DFT results

We ran r²SCAN on Mg2NiCo2Se5 [P-4m2] and found that its computed minimum direct energy gap is 0.48 eV.
We ran r²SCAN on ThMn2Si2 [I4/mmm] and found that its computed band gap Eg is 0.00 eV.
We ran r²SCAN on zincblende LiCl and found that its Vox vs. Li is 4.13 V, its reductive stability limit versus lithium metal is 0.00 V, its specific capacity for lithium removal in the first oxidation step is 632 mAh/g and its theoretical Li capacity of the first reduction plateau is 0 mAh/g.
We ran PBE on Ni2MnAl [Fm-3m] and found that its formation enthalpy is -0.39 eV per atom. Experimentally, Ni2MnAl (alloy, Pm-3m) has a formation enthalpy of -128 kJ/mol, or -0.3317 eV/atom (high-temperature direct reaction calorimetry).
We ran r²SCAN on BaMn2O3 [Immm] and found that its density is 5.85 g/cm3, its formation energy ΔEcp relative to the most competing phases is 9 meV/atom and its cohesion energy is 5.08 eV per atom.
We ran r2SCAN+U on CsFeF4 [P4/mmm] and found that its formation enthalpy is -2.84 eV per atom.
We ran r²SCAN on cubic perovskite KCoF3 and found that its net magnetic moment μ is 0.00 μ_B/atom.
When full-Heusler Ni2MnSb is calculated with r²SCAN, the ε_misfit on Si(001) (best match with symmetry retained) is 9.7 %, the smallest commensurate supercell area on Si(001) with at most 2% strain is 74 Å², the epitaxial strain on Si(001) (best simple symmetry-preserving lattice match) is 9.7 % and the lattice mismatch strain with Si(001) at the best simple match is 9.7 %.
When Be4Co3S7 [I-4m2] is calculated with r²SCAN, the ε_misfit on Ni(001) (best match with symmetry retained) is 1.2 %, the smallest commensurate supercell area on Ni(001) with at most 2% strain is 12 Å², the epitaxial strain on Ni(001) (best simple symmetry-preserving lattice match) is 1.2 % and the lattice mismatch strain with Ni(001) at the best simple match is 1.2 %.
We ran HSE06 on Ag6Mo2O7ClF3 [P3m1] and found that its computed minimum direct energy gap is 3.59 eV.
When BaLa2ZnO5 [I4/mcm] is calculated with r²SCAN, the ε_misfit on Si(001) (best match with symmetry retained) is 11.5 %, the smallest commensurate supercell area on Si(001) with at most 2% strain is 148 Å², the epitaxial strain on Si(001) (best simple symmetry-preserving lattice match) is 11.5 % and the lattice mismatch strain with Si(001) at the best simple match is 11.5 %.
When antifluorite Li2Te [Fm-3m] (partner: Li(001)) is calculated with PBEsol, the PBEsol work of adhesion Wad of the interface with Li(001) is 0.38 J m-2.